Calculated properties

Cr<sub>7</sub>Cs<sub>2</sub>S<sub>8</sub> (space group C2/m, No. 12)
functional: r2SCAN
magnetization M: 0.71 μB/atom

brownmillerite In<sub>2</sub>Sr<sub>2</sub>O<sub>5</sub>
functional: r2SCAN
volume: 15.6 Å³/atom
observed: volume = 15.46 Å³/atom (diffraction)